First-principles data

## Na3YPu2Te6 (C2/m)
r2SCAN+rVV10 results
yttrium electric field gradient (Vzz): -0.157 ×10²¹ V/m²
ηQ(Y): 0.38

## Cu6ScO8Cl (Fm-3m)
HSE results
calculated spin-resolved band gap (one channel): 2.55 eV

## In2GaI3 (Immm)
r2SCAN+rVV10 results
size of the Ga NMR quadrupolar coupling CQ: 6.27 MHz
highest ν_NQR(Ga): 3.17 MHz

## Fe3O2F4 (Cmmm)
HSE results
calculated minimum direct band gap: 1.96 eV

## Hf2ZnGa (Amm2)
r²SCAN results
V/N: 18.2 Å³ per atom

## Pa5NpN6 (C2/m)
r²SCAN results
net spin moment: 0.00 Bohr magnetons per atom

## Mg2PtAu4 (I4/mmm)
r²SCAN results
mean interband ε″ (800–2500 nm): 46

## BaYMnTe4 (P21/m)
r2SCAN+rVV10 results
ΔEf: -1.32 eV atom⁻¹

## Ti2Co2Pt2ZnAl (P-4m2)
r²SCAN results
ΔEf: -0.77 eV atom⁻¹

## WRh5Ga4 (P4/mmm)
r²SCAN results
colour parameter L*: 77
color coordinate a*: 2
CIELAB b*: 2
chroma in the CIE L*a*b* colour space: 3

## Sr3Sb (Pnma)
r2SCAN+rVV10 results
ΔEf: -0.74 eV atom⁻¹

## Na2MnP5O15 (P21/m)
r2SCAN+U results
V/N: 13.0 Å³ per atom
lab value: volume 12.99 Å³/atom (diffraction)

## CuP4Se4I (Cmce)
r2SCAN+rVV10 shifted to the HSE06 gap results
a-axis refractive index at 589 nm: 3.03
n (E ∥ b, λ = 589 nm): 2.65
refractive index at 589 nm for light polarized along c: 2.76

## CoNpF6 (C2/m)
r2SCAN+U results
ΔEf: -3.35 eV atom⁻¹

## ordered InBr0.6Cl0.4 (C2/m)
r2SCAN+rVV10 results
average electron effective mass: 0.19 m₀

## Y3Ir2Ge4 (C2/m)
r²SCAN results
average Bader volume of Y: 15.6 Å3
average Bader volume of Ir: 23.0 Å3
average Bader volume of Ge: 21.3 Å3

## Tl3Ce2PrS6 (C2/m)
r2SCAN+rVV10 results
ΔEf: -1.67 eV atom⁻¹

## Mg2Zn4Ga3 (P-1)
r²SCAN results
magnesium electric field gradient (Vzz): -0.50 ×10²¹ V/m²
ηQ(Mg): 0.62
size of the Mg NMR quadrupolar coupling CQ: 2.39 MHz
highest ν_NQR(Mg): 0.673 MHz

## Ag3VSe3S (R3m)
r2SCAN+SOC results
valence-band spin splitting: 4 meV
coefficient α of the SOC-induced valence-band spin splitting: 0.16 eV Å
spin-orbit-induced spin splitting in the conduction band: 0.00 meV

## LaYPd4 (F-43m)
r²SCAN results
La 5d orbital occupancy per atom: 2.3
EF-referenced center of mass of the occupied La 5d partial DOS: -2.83 eV
La 4f orbital occupancy per atom: 0.2
EF-referenced center of mass of the occupied La 4f partial DOS: -2.50 eV
Y 4d orbital occupancy per atom: 1.8
EF-referenced center of mass of the occupied Y 4d partial DOS: -2.86 eV

## RbNaY2Cl8 (P2/m)
HSE results
calculated energy band gap: 5.54 eV

## VCo4Pt (P6/mmm)
r²SCAN results
elastic stiffness constant C11: 335 GPa
elastic stiffness constant C12: 122 GPa
elastic stiffness constant C13: 113 GPa
elastic stiffness constant C33: 421 GPa
elastic stiffness constant C44: 69.4 GPa

## C8H14ClN3O4 (P-1)
r2SCAN+rVV10 results
N 2p orbital occupancy per atom: 3.2
N 2p-band center vs. VBM (occupied states): -6.15 eV
Cl 3p orbital occupancy per atom: 5.7
Cl 3p-band center vs. VBM (occupied states): -0.26 eV

## C8H11Cl2CuN2 (P-1)
r2SCAN+rVV10 shifted to the HSE06 gap results
absorption threshold for vertical transitions at α = 1 μm⁻¹: 3.51 eV
calculated absorption onset energy minus bandgap: 0.06 eV
absorption threshold for vertical transitions at α = 10 μm⁻¹: 4.32 eV
optical absorption coefficient for vertical transitions at a wavelength of 589 nm: 0.00 per μm
ideal solar cell efficiency for a 0.5 μm thick absorber with direct absorption only: 0.8 %

## CaCo2Ge2 (P4/nmm)
r²SCAN results
product of resistivity and electron mean free path along the least favourable axis: 38.7 ×10⁻¹⁶ Ω m²

## BaZnMn2F8 (P2/m)
r2SCAN+U results
max. atomic-sphere spin moment ms: 4.22 μ_B

## CaMg2Se3 (Immm)
HSE results
calculated minimum direct band gap: 3.12 eV
bandgap calculated with spin–orbit coupling (SOC): 3.00 eV
calculated Eg^dir (with SOC): 3.00 eV

## KDy2Cl7 (P21/c)
r2SCAN+rVV10 results
potassium electric field gradient (Vzz): 0.84 ×10²¹ V/m²
ηQ(K): 0.64
size of the K NMR quadrupolar coupling CQ: 1.23 MHz
highest ν_NQR(K): 0.653 MHz

## BiSb2Se4 (Cmcm)
r2SCAN+rVV10 results
average Bader volume of Bi: 27.0 Å3
average Bader volume of Sb: 22.7 Å3
average Bader volume of Se: 29.7 Å3

## La3IrIn5 (P-62m)
r²SCAN results
minimum Ir–In interatomic distance: 2.96 Å
minimum La–Ir interatomic distance: 2.96 Å
In–In nearest-neighbor distance: 3.02 Å

## ThSF2 (Pmmn)
r2SCAN shifted to the HSE06 gap results
long-wavelength refractive index: 2.17
high-frequency dielectric constant: 4.72
refractive index n (λ = 589 nm): 2.25
zero-frequency electronic birefringence Δn(0): 0.171
birefringence at a wavelength of 589 nm: 0.207
Abbe value: 22

## Sb2S3 (R-3m)
r2SCAN+rVV10 results
average electron effective mass: 0.25 m₀